Cd5S2Se2Te in R3m | r²SCAN (remark: without LO-TO splitting) | ω_max(Γ) 285 cm^-1
chalcopyrite CdSiAs2, (100) in-plane biaxial strain of -1% | HISS (remark: without LO-TO splitting) | ω_max(Γ) 417 cm^-1
TiVGe in P4/nmm | SevenNet-0 (machine-learned potential) (remark: without LO-TO splitting) | ω_max(Γ) 258 cm^-1
TiTa2N in P4/nmm | GGA-PBEsol (remark: without LO-TO splitting) | ω_max(Γ) 656 cm^-1
TiPtCu in P4/nmm | HSE (remark: without LO-TO splitting) | ω_max(Γ) 285 cm^-1
Li2ZnSiS2Te2 in C2 | GGA-PBEsol (remark: without LO-TO splitting) | ω_max(Γ) 502 cm^-1
Cl3F in Cmc21, at 6 GPa | rVV10 (remark: without LO-TO splitting) | ω_max(Γ) 437 cm^-1
rocksalt YN in Fm-3m, shear strain of +1.2% between the [001] and [110] directions | rVV10 (remark: without LO-TO splitting) | ω_max(Γ) 189 cm^-1
AgMn2InTe4 in I-42m, (001) in-plane biaxial strain of -1.5% | r²SCAN (remark: without LO-TO splitting) | ω_max(Γ) 189 cm^-1
MgNb2O6 in Pbcn | GGA-PBEsol (remark: without LO-TO splitting) | ω_max(Γ) 892 cm^-1; vs experiment: MgNb2O6 (Pbcn): highest zone-centre phonon = 906.8 cm⁻¹ (powder, doped, Raman)
Ag2CuAsS4 in I-4 | r²SCAN (remark: without LO-TO splitting) | ω_max(Γ) 349 cm^-1
YCo2P2 in I4/mmm, (100) in-plane biaxial strain of -0.8% | SevenNet-l3i5 (machine-learned potential) (remark: without LO-TO splitting) | ω_max(Γ) 383 cm^-1
CdZn2S2Se in C222, +0.5% biaxial strain in the (001) plane | r²SCAN (remark: without LO-TO splitting) | ω_max(Γ) 314 cm^-1
TiPdGe in P-62m | SevenNet-0 (machine-learned potential) (remark: without LO-TO splitting) | ω_max(Γ) 237 cm^-1
In3Al3NP5 in P3m1 | GFN1-xTB (tight binding) (remark: without LO-TO splitting) | ω_max(Γ) 437 cm^-1
MgAgZn2Se4 in I-42m | PET-OMAD-S (machine-learned potential) (remark: without LO-TO splitting) | ω_max(Γ) 289 cm^-1
hexagonal diamond Si in P63/mmc, +3% shear strain between [1-100] and [0001] | r²SCAN (remark: without LO-TO splitting) | ω_max(Γ) 514 cm^-1; vs experiment: unstrained Si (4-layer polytype, P63/mmc): highest zone-centre phonon = 516 cm⁻¹ (powder, Raman at room temperature)
NiPt in R-3m | r²SCAN (remark: without LO-TO splitting) | ω_max(Γ) 274 cm^-1
BiSb in R3m | GGA-PBEsol (remark: without LO-TO splitting) | ω_max(Γ) 117 cm^-1
TaPt in Cmcm, +3% biaxial strain in the (010) plane, other dimensions held | GGA-PBEsol (remark: without LO-TO splitting) | ω_max(Γ) 164 cm^-1
Eu2AgMg in Amm2 | GGA-PBEsol (remark: without LO-TO splitting) | ω_max(Γ) 217 cm^-1
Hf2N in R-3m | PET-OMAD-S (machine-learned potential) (remark: without LO-TO splitting) | ω_max(Γ) 549 cm^-1
CdHgTe2 in R3m | GGA-PBEsol (remark: without LO-TO splitting) | ω_max(Γ) 149 cm^-1
TaPd2 in Immm, uniaxial strain ∥ [001]: -1.5% | GGA-PBEsol (remark: without LO-TO splitting) | ω_max(Γ) 216 cm^-1
Mn6AlGaN2 in Fm-3m | HSE (remark: doubtful; without LO-TO splitting) | ω_max(Γ) 542 cm^-1
Fr2Tl2I3Br in Pm, +2% [001] uniaxial strain, lateral dimensions fixed | HSE (remark: without LO-TO splitting) | ω_max(Γ) 68 cm^-1
ZrNiSi in Pnma | PET-OMAD-S (machine-learned potential) (remark: without LO-TO splitting) | ω_max(Γ) 401 cm^-1
CoNi2Ga3 in P4/mmm, P = 6 GPa | r²SCAN (remark: without LO-TO splitting) | ω_max(Γ) 254 cm^-1
CdHgC4N4S4 in I-4 | r²SCAN (remark: without LO-TO splitting) | ω_max(Γ) 2202 cm^-1; vs experiment: highest zone-centre phonon = 2120 cm⁻¹ (FTIR absorption)
Li5NBr2 in Immm | PET-OMat-S (machine-learned potential) (remark: without LO-TO splitting) | ω_max(Γ) 642 cm^-1
Mg3Nb2O8 in C2/m, uniaxial strain ∥ [001]: -1.5% | HSE (remark: without LO-TO splitting) | ω_max(Γ) 876 cm^-1
RhNiMg2 in P4/mmm | HSE (remark: without LO-TO splitting) | ω_max(Γ) 337 cm^-1